Computed values

Calculations on Sr2FeMoSe6 (Fm-3m) with PET-OMat-S (machine-learned potential) yield a volume of 24.7 Å3/atom.
With hybrid DFT (HSE06), we obtain for rhombohedral perovskite NiLaO₃ (uniaxially strained by +1.2% along [1-100]) a volume of 11.0 Å3/atom. Experimentally, unstrained NiLaO3 (R-3c) has a volume of 11.30 Å³/atom (diffraction).
Calculations on hexagonal CuPtBa₂Sb₂ (P-6m2) ((0001)-plane biaxial strain: +3%, cell clamped out of plane) with DFT (r2SCAN) yield an electronic density of states near the Fermi level (within about 0.2 eV) of 0.486 states/eV per atom and an avg. in-plane stress (+ = tension) of 4.332 GPa.
With hybrid DFT (HSE06), we obtain for monoclinic Hg₂Cd₅STe₆ (Cm) a minimum first-shell distance around Te of 2.825 Å and a largest Te–ligand distance in the first coordination shell of 2.871 Å.
Calculations on Ag3Mg2F7 (I4/mmm) (at 16 GPa) with HSE06+BSE yield a binding energy of the first direct exciton of 1.079 eV, an optical reflectivity at a wavelength of 589 nm of 6.244 % and an optical constant n at 589 nm of 1.666.
With r²SCAN+rVV10, we obtain for monoclinic GePS (C2/m) a mass density of 3.351 g/cc, a mean NN distance of 2.252 Å, a cell parameter a of 13.98 Å, a b lattice parameter of 3.199 Å, a unit-cell parameter c of 6.708 Å and a β (conventional cell) of 116.3 °.
With hybrid DFT (HSE06), we obtain for In2PbCl2Br2 (C2/m) (+1.2% biaxial strain in the (001) plane) a theoretical E_g of 2.25 eV.
With vdW-DF-cx, we obtain for tetragonal W₇V (P4/mmm) an electronic density of states near the Fermi level (within about 0.2 eV) of 0.390 states/eV per atom.